How well do first-principles methods describe matlockite-type SrBrF (P4/nmm)?

C33
- calculated, PET-OMAD-S (machine-learned potential): 45.66 GPa
- calculated, PBEsol: 51.44 GPa
- calculated, r²SCAN: 42.7 GPa
- lab: 53.3 GPa

Lattice constant c
- calculated, r²SCAN: 7.383 Å
- calculated, PBEsol: 7.288 Å
- calculated, PBE: 7.56 Å
- lab: 7.337 Å (PbFCl type)

Bulk modulus
- calculated, PET-OMAD-S (machine-learned potential): 42.85 GPa
- calculated, r²SCAN: 42 GPa
- calculated, r²SCAN+rVV10: 48 GPa
- calculated, PBEsol: 45.8 GPa
- lab: 52 GPa

C11
- calculated, r²SCAN: 84.6 GPa
- calculated, PBEsol: 83.84 GPa
- calculated, PET-OMAD-S (machine-learned potential): 82.95 GPa
- lab: 88.7 GPa

Lattice constant a
- calculated, r²SCAN: 4.225 Å
- calculated, PBEsol: 4.185 Å
- calculated, PBE: 4.232 Å
- lab: 4.218 Å
- lab: 4.217 Å

C13
- calculated, PBEsol: 36.13 GPa
- calculated, PET-OMAD-S (machine-learned potential): 33.29 GPa
- calculated, r²SCAN: 33.7 GPa
- lab: 35 GPa